When defect chalcopyrite CdGa2Se4 is calculated with PBEsol+D3(BJ), the calculated lowest direct band-gap energy E_dir is 1.381 eV. As measured, CdGa2Se4 (I-4) has a smallest direct gap of 2.32 eV (thiogallate, 300 K, allowed transition, optical).
We ran HSE06@PBE on GaAlN2 (P3m1) (-1% biaxial strain in the (11-20) plane) and found that its calculated lowest direct band-gap energy E_dir is 4.286 eV.
When AlBP2 (P3m1) (-1.5% uniaxial strain along [1-100]) is calculated with DFT-HSE06, the calculated lowest direct band-gap energy E_dir is 2.035 eV.
We ran LAK on ScAlGaN3 (P3m1) and found that its calculated lowest direct band-gap energy E_dir is 2.726 eV.
When Cs2AgSbCl6 double perovskite is calculated with GLLB-SC, the calculated lowest direct band-gap energy E_dir is 3.372 eV.
We ran GW (G0W0@PBE) on B1 NaI (at 2 GPa) and found that its calculated lowest direct band-gap energy E_dir is 5.860 eV. Experiment gives NaI (rock salt, Fm-3m) at ambient pressure a band gap of 5.9 eV (mostly low-temperature values).
We ran DFT (LDA) on antiperovskite Na3OCl and found that its calculated lowest direct band-gap energy E_dir is 2.045 eV.
When hexagonal Na3Sb is calculated with HSE06@PBE, the calculated lowest direct band-gap energy E_dir is 1.027 eV. In the lab, Na3Sb (P63/mmc) shows a band gap of 1.1 eV (α).
We ran HSE06@PBE on MgCdS2 (P-4m2) (+3% biaxial strain in the (001) plane) and found that its calculated lowest direct band-gap energy E_dir is 3.042 eV.
We ran PBE0 on BaTe (Fm-3m) (on the lattice of PbTe) and found that its calculated lowest direct band-gap energy E_dir is 2.326 eV.
We ran HSE06@PBE on stishovite (SiO2) (P4_2/mnm) (+1% uniaxial strain along [110]) and found that its calculated lowest direct band-gap energy E_dir is 7.438 eV. When unstrained SiO2 (P42/mnm) is measured, the optical gap is 8.75 eV (single crystal, 290 K, optical absorption threshold).
When LaSBr (P4/nmm) is calculated with HSE06@PBE, the calculated lowest direct band-gap energy E_dir is 1.993 eV.